Computed values

Formula; Symmetry; System; Method; Remark; Result; lab value
cubic TiSiO₄; F4̄3m, no. 216; -; rigid-ion Morse (force field); -; V/N 20 Å3/atom; -
TiWCN; R3m; -; PET-MAD-S 1.6 (machine-learned potential); -; "Hill-averaged shear modulus GH 137.3 GPa; E_VRH 350.6 GPa; elastic stiffness constant C11 421.4 GPa; elastic stiffness constant C12 155.8 GPa; elastic stiffness constant C13 193.7 GPa; elastic stiffness constant C33 435.8 GPa"; -
rhombohedral KNbO₃; R3m, no. 160; +1% uniaxial strain along [11-20]; RPBE; doubtful; directionally averaged hole effective mass (harmonic mean) 1.681 m0; -
trigonal Ga₆Al₂TeSe₇; P3m1, no. 156; at 2 GPa; r2SCAN+D3(BJ); -; calculated electronic band gap 0.6 eV; -
SiGe3O8; C2; +1% uniaxial strain along [010]; GLLB-SC; -; directionally averaged hole effective mass (harmonic mean) 3.169 m0; -
h-BN; -; -; LDA; -; V/N 9 Å3/atom; volume 9.04 Å³/atom (diffraction)
monoclinic GaScSi₂O₇; C2, no. 5; -; MACE-MPA-0 (machine-learned potential); -; V/N 11 Å3/atom; -
fluorite-type LuH2; Fm-3m; +1% biaxial strain in the (111) plane, other dimensions held; CHGNet 0.3.0 (machine-learned potential); without LO-TO splitting; highest optical phonon frequency at Γ 741 1/cm; unstrained LuH2 (Fm-3m): highest zone-centre phonon 1200 cm⁻¹ (powder, Raman spectroscopy)
tetragonal MnFe₃; P4/mmm, no. 123; -; PBE; -; "near-Fermi-level density of states (DOS, window half-width ≈ 0.2 eV) 0.979 states/eV per atom; Fermi velocity averaged over the Fermi surface 2.607 10⁵ m/s; DOS spin polarization near EF 42.64 %; maximum local spin moment 2.389 μB"; -
Ag2GaAlTe4; I-4; -; LDA; -; directionally averaged hole effective mass (harmonic mean) 0.150 m0; -
Al4P2BiSb; Pmm2; -; PBEsol; -; "crystal density 4.150 g/cc; mean NN distance 2.484 angstrom; a 4.128 angstrom; unit cell dimension b 8.258 angstrom; lattice parameter c 5.876 angstrom; mean distance between the bismuth site and the 4 closest atoms 2.672 angstrom"; -
Al4Te2SeS; P3m1; +0.8% biaxial strain in the (0001) plane; PBE+D3(BJ); -; "a 3.891 angstrom; lattice parameter c 16.37 angstrom; crystal density 3.669 g/cc; mean NN distance 2.523 angstrom; shortest Se–neighbor distance in the first coordination shell 2.499 angstrom; maximum distance from Se to its first-shell neighbors 2.499 angstrom"; -
monoclinic Sn₃GeO₈; C2/m, no. 12; -2.4% uniaxial strain along [010]; PBEsol; -; electron effective mass m* 0.20 m0; -
monoclinic GeSiO₄; Pc, no. 7; -1.5% biaxial strain in the (001) plane; revPBE+D3(BJ); -; calculated electronic band gap 4.9 eV; -
rhombohedral In₃Al₂As₂Sb₃; R3m, no. 160; -1% biaxial strain in the (0001) plane; PBE; -; out-of-plane strain ε⊥ for the (0001) orientation 0.570 %; -
monoclinic Ta₃NbSe₁₀; Pm, no. 6; -; PBEsol; -; V/N 28 Å3/atom; -
orthorhombic Ni₄GeSi₃; Amm2, no. 38; +1.5% biaxial strain in the (001) plane; PBEsol; -; V/N 12 Å3/atom; -
tetragonal Al₂CoCu; P4/mmm, no. 123; -; PBE; -; "near-Fermi-level density of states (DOS, window half-width ≈ 0.2 eV) 0.378 states/eV per atom; Fermi velocity averaged over the Fermi surface 5.559 10⁵ m/s; DOS spin polarization near EF 3.15 %; maximum local spin moment 0.481 μB"; -
trigonal Nb₂S₃Se; P3m1, no. 156; -; GFN1-xTB (tight binding); -; near-Fermi-level density of states (DOS, window half-width ≈ 0.2 eV) 1.484 states/eV per atom; -
orthorhombic TiO₂; Pnma, no. 62; +4.5% biaxial strain in the (010) plane, other dimensions held; PBEsol; -; mean NN distance 1.887 angstrom; -
trigonal Al₈P₂As₃Sb₃; P3m1, no. 156; -; HSE06; -; calculated lowest direct bandgap 0.887 eV; -
monoclinic In₃Ga₂AlP₆; Cm, no. 8; on the lattice of In3Ga2AlAs6; PBE; -; "mean NN distance 2.526 angstrom; mean distance between the phosphorus site and the 4 closest atoms 2.584 angstrom"; -
ZrPt3Si3Ge; Pm; at 8 GPa; PBEsol; -; near-Fermi-level density of states (DOS, window half-width ≈ 0.2 eV) 0.400 states/eV per atom; -
trigonal Hg₂SSe; P3m1, no. 156; -; PBE; -; "a 4.338 angstrom; lattice parameter c 7.103 angstrom; crystal density 7.348 g/cc; mean NN distance 2.632 angstrom"; -
tetragonal Mg₂ZrTiO₆; P4/mmm, no. 123; -; rigid-ion Morse (force field); without LO-TO splitting; highest optical phonon frequency at Γ 1055 1/cm; -
MoS₂; -; 2D sheet, +2.4% biaxial strain in its plane; WC+SOC; -; calculated lowest direct bandgap 1.338 eV; -
trigonal Ge₂SbGaTe₅; P3m1, no. 156; +2% biaxial strain in the (0001) plane; vdW-DF-C09; doubtful; near-Fermi-level density of states (DOS, window half-width ≈ 0.2 eV) 0.212 states/eV per atom; -
Ba3HfTi2O9; P4/mmm; at 15 GPa; HSE06; -; calculated lowest direct bandgap 3.383 eV; -
rhombohedral Li₄AuCuSb₂; R3m, no. 160; -; PET-OMat-S (machine-learned potential); -; formation energy per atom -0.5 eV per atom; -
CaF2-type NiSi₂; -; -1.6% uniaxial strain along [001]; LDA (VWN); -; "near-Fermi-level density of states (DOS, window half-width ≈ 0.2 eV) 0.290 states/eV per atom; Fermi velocity averaged over the Fermi surface 6.611 10⁵ m/s"; -
cubic TiCo; Pm3̄m, no. 221; at 4 GPa; r2SCAN; -; Fermi velocity averaged over the Fermi surface 4.156 10⁵ m/s; -
CoNi2Cu; P2/m; -; PBEsol; -; V/N 11 Å3/atom; -